Calculated properties

AlInN4Sc2 in P4mm, No. 99 / PET-OMAD-S+D3(BJ) (machine-learned potential) / lowest optical phonon frequency at Γ (imaginary shown as negative): -43.84 cm^-1
HgPbSe2 in P-4m2 / r²SCAN+rVV10+SOC / cell volume per atom: 34 A^3/atom
InN3Sc2 in P-3m1, No. 164 / PET-OMAD-S (machine-learned potential) / bulk modulus B0: 197 GPa
Al3Fe2Ga in C2, No. 5 / DFT (r2SCAN) / hole eff. mass (directional harmonic avg.): 0.277 mₑ / highest phonon frequency at q = 0 for the cell used in the calculation: 493.9 cm^-1 / ΔE_mix vs. Fddd FeAl2 and Fddd FeGa2: -7.701 meV per atom
CaAg3Si2 in P6/mmm / DFT (PBEsol) / elastic stiffness coefficient c33: 164.9 GPa / elastic stiffness coefficient c44: 26.56 GPa / direction-averaged Drude plasma frequency: 5.546 eV / intraband plasma energy for polarisation parallel to the basal plane: 5.353 eV / c-axis unscreened plasma energy: 5.915 eV / direction-averaged ρλ: 12.04 10⁻¹⁶ Ω m²
Ga2InN2Sb in Imm2, No. 44 / hybrid DFT (HSE06) / computed bandgap: 0.0 eV
Al4As3P in P-4m2, No. 115 / PET-OMat-S (machine-learned potential) / elastic stiffness coefficient c44: 52.83 GPa / ν (Hill average): 0.257 / theoretical Vickers hardness (Hv, empirical model): 6.215 GPa / polycrystalline longitudinal elastic wave velocity vl: 6.170 km s⁻¹ / transverse elastic wave velocity in the polycrystal: 3.529 km s⁻¹ / θD^el: 411.4 K
LaSTeTl in R3m, No. 160 / DFT (PBEsol) / average electronic part of the relative permittivity: 8.786 / directionally averaged long-wavelength refractive index: 2.964
rock-salt TiC in Fm-3m, +2% uniaxial strain along [111], other dimensions held / GFN1-xTB (tight binding) / lowest optical phonon frequency at Γ (imaginary shown as negative): 357.6 cm^-1
Sn2AsPS6 in R3 / rVV10 / bulk modulus B0: 26 GPa
silver gallium telluride in C2, No. 5 / SevenNet-0 (machine-learned potential) / cell volume per atom: 32 A^3/atom; vs measured: AgGaTe2 (I-42d): volume = 29.51 Å³/atom (diffraction)
Cl6HfHg in R-3, No. 148 / DFT (PBEsol) / average electron effective mass: 0.76 mₑ
dihafnium silicide in I4/mcm, No. 140, +2.4% biaxial strain in the (001) plane, other dimensions held / PET-OMAD-S (machine-learned potential) (remark: without LO-TO splitting) / top zone-centre optical mode: 312 cm^-1
AsBaCa2P in P4mm, No. 99 / PET-MAD-S 1.6 (machine-learned potential) / cell volume per atom: 37 A^3/atom
Cu2Pt in Fm-3m, No. 225, on the lattice of PtAl2 / hybrid DFT (HSE06) (remark: without LO-TO splitting) / top zone-centre optical mode: 164 cm^-1
CoFe3Mn2 in P4/mmm, No. 123 / rVV10 (remark: doubtful) / DOS near EF (about ±0.2 eV): 1.243 states/eV per atom / spin polarisation near the Fermi level: -13.32 % / max. atomic spin moment ms: 1.516 Bohr magnetons
PdPtZnZr in I-4m2, No. 119 / hybrid DFT (HSE06) / computed bandgap: 0.0 eV
CrFe2Pd2 in Fmmm, No. 69 / DFT (r2SCAN) (remark: doubtful) / net magnetic moment μ: 0.6 μB per atom
GeSn2Te2Se in C2 / DFT (PBEsol) / formation energy: -0.2 eV per atom
MoPt2 in Immm, -1% uniaxial strain along [010] / DFT (r2SCAN) / lowest optical phonon frequency at Γ (imaginary shown as negative): 110.6 cm^-1
Sc3GaAl2N6 in P-3m1 / DFT (r2SCAN) / computed bandgap: 1.4 eV
Bi4Te3 in R-3m, No. 166 / r²SCAN+D3(BJ) (remark: without LO-TO splitting) / top zone-centre optical mode: 141 cm^-1
CaSeTe3Zn3 in R3m, No. 160 / mBJ / average electron effective mass: 0.20 mₑ
KNaSe in P4/nmm, No. 129 / GAM (remark: without LO-TO splitting) / top zone-centre optical mode: 191 cm^-1